Task: estimate the vdW-DF-cx result for NbZn2Tl [#123].
Answer: volume 17 Å³/atom

When NaTaO3 (Pnma) is measured, the volume is 11.74 Å³/atom (diffraction).
Task: estimate the SevenNet-l3i5 (machine-learned potential) result for NaTaO3 [R3c].
Answer: volume 12 Å³/atom

Task: estimate the DFT-HSE06 result for LaYTa2O8 [#8] (2 + 2 superlattice).
Answer: volume 13 Å³/atom

Q: What does DFT-PBEsol give for SrNiCuAu [#7] (2 + 2 superlattice)?
A: The volume is 20 Å³/atom.

Q: What does PET-OMat-S (machine-learned potential) give for CaLaCu2Si2Ge2 [#38] (1 + 1 superlattice)?
A: The volume is 19 Å³/atom.

Q: What does MACE-MPA-0 (machine-learned potential) give for Hf2Ta2WRu [#25] (2 + 2 superlattice)?
A: The volume is 18 Å³/atom.

Task: estimate the SevenNet-0 (machine-learned potential) result for BaMg2AuCd [#107] (remark: doubtful: it relaxed to a cell whose proportions differ from the given one's by over 8%).
Answer: volume 28 Å³/atom

Task: estimate the r2SCAN+rVV10 result for TaPdPtNi [#129] (1 + 1 superlattice).
Answer: volume 14 Å³/atom

In the lab, USbTe (P4/nmm) shows a volume of 28.15 Å³/atom (diffraction).
Task: estimate the DFT-PBEsol result for USbTe [P4/nmm].
Answer: volume 27 Å³/atom

Task: estimate the vdW-DF-C09 result for TaTi [#187] (1 + 1 superlattice).
Answer: volume 17 Å³/atom

Task: estimate the DFT-PBEsol result for Nb2Ru3Ge2 [#160].
Answer: volume 16 Å³/atom

When SrIr2B2 (Fddd) is measured, the volume is 15.19 Å³/atom (diffraction).
Task: estimate the SevenNet-l3i5 (machine-learned potential) result for SrIr2B2 [#70].
Answer: volume 16 Å³/atom

Task: estimate the rev-vdW-DF2 result for MnPtSe2S2 [#11] (2 + 2 superlattice).
Answer: volume 19 Å³/atom

Task: estimate the DFT-PBEsol result for CsRbCd2SbBi [Pma2] (2 + 2 superlattice).
Answer: volume 35 Å³/atom

Q: What does WC give for ordered GeAs0.5P0.5 [#38] (1 + 1 superlattice)?
A: The volume is 19 Å³/atom.

Task: estimate the DFT-r2SCAN result for NbMoW6 [Pmmm] (1 + 1 superlattice).
Answer: volume 16 Å³/atom